When a sheet of CdI2-type magnesium chloride (1 layer thick) is calculated with rVV10, the electron affinity (EA) is 2.5 eV. When the (001) yttrium niobate surface (P2/c) (d_slab = 10.5 Å) is calculated with GGA-PBEsol, the VBM depth below vacuum is 7.2 eV. When CsCl-type RuTi is calculated with r²SCAN, the unit-cell parameter a is 3.070 Å. As measured, it has a = 3.07 Å (diffraction). We ran r2SCAN+D3(BJ) on a Si-on-Ga substitution (SiGa) (site 3 of 4) in ordered GaSe0.75S0.25 (P3m1) (x_Si = 25%) (remark: doubtful) and found that its unit-cell parameter a is 3.753 Å, its lattice parameter c is 15.54 Å, its mean dopant-site bond length (CN = 4) is 2.377 Å and its relative change in volume per atom is -0.174 %.